DFT results

Crystal; Space group; Functional; Mean atomic volume [Å³ per atom]; measured
monoclinic Fr3GeS3; C2/m; r2SCAN+rVV10; 36; -
trigonal BiMgRuO6; P-31c; r2SCAN meta-GGA; 12; -
monoclinic Er2NCl3; C2/m; r2SCAN+rVV10; 21; -
cubic Y4Pd12Zn; Im-3m; r2SCAN meta-GGA; 17; -
monoclinic Ag5Br2F3; C2/m; r2SCAN meta-GGA; 18; -
Hf4Al11Si; Pmmm; r2SCAN meta-GGA; 17; -
cubic FeZn3; Pm-3m; r2SCAN meta-GGA; 13; -
Rb2LaDySe4; P2/m; r2SCAN+rVV10; 32; -
SrGa2Ge2; P-3m1; r2SCAN meta-GGA; 23; -
Ta2AuAl3; P63/mmc; r2SCAN meta-GGA; 16; -
hexagonal Y5Sn3; P6_3/mcm; r2SCAN meta-GGA; 29; volume = 28.03 Å³/atom (diffraction)
orthorhombic La2InSn; Amm2; r2SCAN meta-GGA; 33; -
orthorhombic La2Ga3Si; Fmmm; r2SCAN meta-GGA; 23; -
orthorhombic Cs2VAs2; Ibam; r2SCAN+rVV10; 35; -
monoclinic Pu2(SO4)3; C2/c; r2SCAN+U; 19; -
orthorhombic Ni2O(BO3); Pnma; r2SCAN+U; 9; -
trigonal KAgCeCl6; P-31c; r2SCAN+rVV10; 30; -
cubic Fr2NaGdBr6; Fm-3m; r2SCAN+rVV10; 36; -
monoclinic BaGa2SiO6; C2/c; r2SCAN meta-GGA; 15; -
tetragonal Fr4Ca3H10; I4/mmm; r2SCAN meta-GGA; 22; -
orthorhombic ZnTlSb; Pnma; r2SCAN+rVV10; 25; -
monoclinic Tl2ThI2Br4; C2/m; r2SCAN+rVV10; 38; -
triclinic BiSe2; P1; r2SCAN+rVV10; 30; -
CaLa3Ni14; R3m; r2SCAN meta-GGA; 14; -
rhombohedral Sc4Rh3Pt; R-3m; r2SCAN meta-GGA; 17; -
trigonal Cr2Al; P-3m1; r2SCAN meta-GGA; 13; -
C14H12BrNO2; Pc; r2SCAN+rVV10; 10; -
orthorhombic NbWB2; Amm2; r2SCAN meta-GGA; 11; -
monoclinic Na3ErTm2S6; C2/m; r2SCAN meta-GGA; 22; -
trigonal V7S8; P3_121; r2SCAN meta-GGA; 16; -
rhombohedral K3Ce3PaSe8; R-3m; r2SCAN+rVV10; 33; -
cubic ZrRuIrAl; F-43m; r2SCAN meta-GGA; 16; -